- TiSi, (100) film, about 10 Å thick, with C for the outermost Si: PW91 work function 3.01 eV
- HgMgS2, (110) film, about 11 Å thick ({100} on the underlying cubic axes), with Pb for the outermost Hg: PBE work function 3.71 eV
- LiFeSSe in P3m1, (11-20) surface, 8.8 Å film: r2SCAN (remark: doubtful) work function 4.50 eV
- orthorhombic NiSi in Pnma, (001) surface, 11.3 Å film: LDA work function 4.49 eV [experiment: NiSi (Pnma): work function 4.82 eV]
- HoScSb2 in R-3m, (11-20) surface, 4.2 Å film: PBEsol work function 4.49 eV
- orthorhombic PtSi in Pnma, (100) surface, 8.4 Å film: PBEsol work function 4.99 eV [experiment: PtSi (Pnma): work function 5.4 eV (300 K)]
- Na2Au in I4/mcm, (101) surface, 10.9 Å film: PBEsol work function 2.87 eV
- YPtZn in I4mm, (110) surface, 12.4 Å film: PBEsol work function 3.61 eV
- HfZrN2 in Pmmn, (100) surface, 7.9 Å film: PBEsol work function 3.87 eV
- 2H-TaS2, sheet, 2 layers: LDA work function 6.21 eV [experiment: TaS2 (P63/mmc): work function 5.6 eV]
- MoRuGe2 in P21, (100) surface, 4.9 Å film: r2SCAN work function 4.42 eV
- CrNi3 in I4/mmm, (100) surface, 6.9 Å film: PBE (remark: not the ground state) work function 4.66 eV
- CoNiB2 in C2/m, (100) surface, 10.8 Å film: PBE work function 5.06 eV
- TaWGe2Si2 in Amm2, (010) surface, 9.3 Å film: r2SCAN work function 4.25 eV
- AgNiIn in I4mm, (100) surface, 6.3 Å film: RPBE work function 4.04 eV
- ZrTaMo in Cmmm, (010) surface, 6.9 Å film: RPBE work function 4.17 eV
- WS2, Br(S) in a sheet, 1 in 24: PBEsol (remark: doubtful) work function 4.02 eV
- PbTiTe3 in R3m, sheet, 2 layers: LDA work function 5.14 eV
- Pt2Pd3 in Immm, (110) surface, 9.1 Å film: PBE work function 5.41 eV
- rhombohedral Sb, (0001) surface, 18.4 Å film: LDA work function 4.55 eV [experiment: Sb (R-3m): work function 4.55 eV (polycrystal, preferred literature value)]
- Ru3Pt in Imm2, (100) surface, 8.1 Å film: PBEsol work function 4.85 eV
- Ca2In in Pnma, (010) surface, 5.3 Å film: WC work function 1.68 eV
- Hf4ZrS10, As(S) (site 3 of 3) in a sheet, 10% As: HSE06 (remark: doubtful: the cells may be in different spin or electronic states, so their differences needn't come from the stated change) work function 6.62 eV
- Sb4As3Br3 in C2/m, sheet, 1 layer: LDA work function 5.17 eV
- Ru2Rh in C2/c, (001) surface, 10.6 Å film: LDA work function 5.46 eV
- VSe2, As substituting for Se in a sheet, 7.14% As: PW91 (remark: doubtful) work function 5.27 eV
- CdO, (110) film, about 14 Å thick, with Ni for the outermost Cd: LDA work function 5.42 eV
- Fe2PtNi in Pmmm, (110) surface, 8.5 Å film: WC work function 5.01 eV
- Heusler TiCo2Sn in Fm-3m, (110) surface, 4.3 Å film: PBE work function 4.09 eV
- ScZr3Si4 in Imm2, (100) surface, 9.5 Å film: rVV10 work function 4.17 eV
- VAsBr in P3m1, sheet, 1 layer: PBE+D2 (remark: doubtful) work function 4.35 eV
- NiTi2 in Fm-3m, (111) surface, 6.7 Å film: PBEsol work function 3.03 eV